- tetradymite-type Sb2SeTe2 (R-3m), at 3 GPa: r²SCAN+D3(BJ) lattice parameter along the a axis 4.133 angstrom, length of lattice vector c 29.11 angstrom, ρ 6.684 g/cc, mean NN distance 2.950 angstrom, shortest Sb nearest-neighbour distance 2.947 angstrom, first-shell Sb bond distance (max.) 2.962 angstrom [observed: Sb2SeTe2 (R-3m) at ambient pressure: a = 4.188, c = 29.937 Å (302 K, diffraction)]
- PbGe (C2/m), at 2 GPa: DFT (LDA) (remark: without LO-TO splitting) highest optical phonon frequency at Γ 267 1/cm
- PtHfS3Te (P3m1, No. 156): rVV10 elastic constant C33 41.63 GPa, elastic constant C44 10.30 GPa, Poisson's ratio (Voigt–Reuss–Hill average) 0.271
- SnPb2F8 (C2/m, No. 12): RS-DDH theoretical E_gap 7.3 eV
- Sn2PtPdS8 (P-1, No. 2), +2.4% biaxial strain in the (100) plane: r²SCAN0 theoretical E_gap 1.7 eV
- Al2Ga3N4P (R3m, No. 160), -0.5% biaxial strain in the (10-10) plane: optB88-vdW DOS near EF (about ±0.2 eV) 0.065 states/eV per atom
- SnAlY6C2 (Fm-3m, No. 225): WC formation energy -0.6 eV per atom
- GaBP2 (P-4m2, No. 115): WC lowest optical phonon frequency at Γ (imaginary shown as negative) 159.2 1/cm